Calculated properties

With TASK, we obtain for Pt3Fe4Mn in #25 (remark: not the ground state) a total magnetic moment per atom of 2.18 Bohr magnetons per atom.

With DFT-LDA, we obtain for NpCo2Ge2 in I4/mmm a total magnetic moment per atom of 0.79 Bohr magnetons per atom.

As measured, SnCoFe (P63/mmc) has a saturation moment per atom of 0.98 μB (polycrystal, 5 K, SQUID magnetometry). Calculations on SnCoFe in #156 with r2SCAN meta-GGA yield a total magnetic moment per atom of 1.11 Bohr magnetons per atom.

Calculations on Cd3MnMg4S4Te4 in #8 with r2SCAN meta-GGA yield a total magnetic moment per atom of 0.31 Bohr magnetons per atom.

With DFT (PBEsol), we obtain for WCoY2O6 in #148 (spins alternating (0001) planes) a total magnetic moment per atom of 0.10 Bohr magnetons per atom.

With HSE03, we obtain for TiTe5 in Cmmm a total magnetic moment per atom of 0.24 Bohr magnetons per atom.

Calculations on Pd2Co in #63 (spins up-up-down-down) with HSE06 hybrid DFT yield a total magnetic moment per atom of 0.01 Bohr magnetons per atom.

Calculations on ZnNi6Hf in #187 with HISS yield a total magnetic moment per atom of 0.23 Bohr magnetons per atom.

Calculations on Cu2Au8Mn in #12 (-1.5% biaxial strain in the (100) plane) with DFT (PBEsol) yield a total magnetic moment per atom of 0.37 Bohr magnetons per atom.

Calculations on vanadium ditelluride (VTe2) in #187 (on the lattice of MoTe2) with HSEsol yield a total magnetic moment per atom of 0.33 Bohr magnetons per atom.

Calculations on Pb3Fe2O4Cl2 in I4/mmm with DFT (PBEsol) yield a total magnetic moment per atom of 0.59 Bohr magnetons per atom.

With LAK, we obtain for TaZrTi2O8 in P422 a total magnetic moment per atom of 0.08 Bohr magnetons per atom.

Experimentally, AlNi6Mn (alloy, Pm-3m) has a saturation moment per atom of 0.4662 μB (vibrating sample magnetometer down to 4.2 K). With DFT (PBEsol), we obtain for AlNi6Mn in #123 a total magnetic moment per atom of 0.62 Bohr magnetons per atom.

With DFT (PBEsol), we obtain for Ni7V in #225 (+1% biaxial strain in the (001) plane) a total magnetic moment per atom of 0.19 Bohr magnetons per atom.

With HSE06 hybrid DFT, we obtain for rutile manganese dioxide (+0.75% biaxial strain in the (001) plane) a total magnetic moment per atom of 0.00 Bohr magnetons per atom.

With DFT (PBEsol), we obtain for V3WSi2C6 in P3m1 (P3m1 order with 8% unlike pairs) a total magnetic moment per atom of 0.00 Bohr magnetons per atom.

With mTASK, we obtain for BiNiBaO6 in #149 (on the lattice of BaPtBiO6) a total magnetic moment per atom of 0.11 Bohr magnetons per atom.

With DFT (PBEsol), we obtain for Mn2AgSnS4 in I-4 a total magnetic moment per atom of 0.00 Bohr magnetons per atom.

With r2SCAN meta-GGA, we obtain for AlCoMn in #107 (remark: doubtful: it relaxed to a cell whose proportions differ from the given one's by over 8%) a total magnetic moment per atom of 1.67 Bohr magnetons per atom.

With DFT (PBEsol), we obtain for Ir8Fe in #139 (+2% biaxial strain in the (001) plane) a total magnetic moment per atom of 0.17 Bohr magnetons per atom.

With MVS, we obtain for Mn7Ir in #225 (remark: doubtful: the cells may be in different spin or electronic states, so their differences needn't come from the stated change) a total magnetic moment per atom of 1.53 Bohr magnetons per atom.

With HSE06 hybrid DFT, we obtain for Co4FeZr in #216 (-1.2% biaxial strain in the (001) plane) a total magnetic moment per atom of 1.51 Bohr magnetons per atom.

Calculations on Cr2Al in P-3m1 (spins up-up-down) with WC yield a total magnetic moment per atom of 0.00 Bohr magnetons per atom.

With LDA (VWN), we obtain for Ni6PdFe5 in #71 a total magnetic moment per atom of 1.42 Bohr magnetons per atom.

Calculations on Tl2FeSnTe4 in I-42m with SOGGA yield a total magnetic moment per atom of 0.00 Bohr magnetons per atom.

Calculations on Sn2VTaSe8 in #2 with optB86b-vdW yield a total magnetic moment per atom of 0.12 Bohr magnetons per atom.

Calculations on cobalt(II) chloride (CoCl2) in #164 with SCAN+rVV10 yield a total magnetic moment per atom of 1.00 Bohr magnetons per atom.

Calculations on VMo3Te8 in #25 with rVV10 yield a total magnetic moment per atom of 0.06 Bohr magnetons per atom.

With HSE06 hybrid DFT, we obtain for MoZrTi2Se8 in #12 (+3% biaxial strain in the (100) plane, other dimensions held) a total magnetic moment per atom of 0.17 Bohr magnetons per atom.

Calculations on GaCoCr4S8 in #216 with BEEF-vdW yield a total magnetic moment per atom of 0.99 Bohr magnetons per atom.

With SCAN+rVV10, we obtain for PdPt2Ni2Ru in #123 a total magnetic moment per atom of 0.32 Bohr magnetons per atom.

With AM05, we obtain for Ni7Rh2 in #69 a total magnetic moment per atom of 0.69 Bohr magnetons per atom.